Calculated properties

crystal & space group & case & theory & remark & top zone-centre optical mode [cm⁻¹] & experiment \\
\hline
rhombohedral ScGa3O6 & R3 & - & GFN1-xTB (tight binding) & without LO-TO splitting & 591 & - \\
orthorhombic Li3VO4 (lithium orthovanadate) & Pmn21 & (001) plane strained biaxially by +1.5%, remaining dimensions unchanged & PBEsol & without LO-TO splitting & 835 & unstrained Li3VO4 (Pmn21): highest zone-centre phonon 884 cm⁻¹ (powder, infrared absorption) \\
orthorhombic W4GeSi7 & Amm2 & - & MACE-MPA-0 (machine-learned potential) & without LO-TO splitting & 398 & - \\
tiemannite (mercury selenide) & - & ε_biax = +1.5% in the (001) plane & PBEsol & without LO-TO splitting & 124 & unstrained HgSe (F-43m): highest zone-centre phonon 133 cm⁻¹ (90 K, Raman scattering) \\
hexagonal tungsten carbide & P-6m2 & ε_biax = -3% in the (0001) plane & PBE & without LO-TO splitting & 636 & - \\
trigonal CuZn5O6 & P3m1 & - & MACE-MPA-0 (machine-learned potential) & without LO-TO splitting & 509 & - \\
orthorhombic TiSiO4 (titanium orthosilicate) & Cmmm & - & rigid-ion Morse (force field) & without LO-TO splitting & 953 & - \\
CoZn & P-6m2 & +2.25% biaxial strain in the (0001) plane, other dimensions held & CHGNet 0.3.0 (machine-learned potential) & without LO-TO splitting & 240 & - \\
rutile-type manganese(II) fluoride & - & ε_biax = +3.6% in the (001) plane & MACE-MPA-0 (machine-learned potential) & not the ground state; without LO-TO splitting & 344 & unstrained MnF2 (rutile, P42/mnm): highest zone-centre phonon 476 cm⁻¹ (single crystal, 298 K, B2g, highest Raman-active mode; infrared modes not listed, Raman scattering) \\
Li2AgAl & F-43m & on the lattice of Li2AgSn & rev-vdW-DF2 & without LO-TO splitting & 325 & - \\
rhombohedral SrHfP2 & R-3m & 1.5 GPa & SevenNet-l3i5 (machine-learned potential) & without LO-TO splitting & 307 & - \\
monoclinic MgCd2ZnS4 & Pm & (001) plane strained biaxially by +2.4%, remaining dimensions unchanged & PBEsol & without LO-TO splitting & 307 & - \\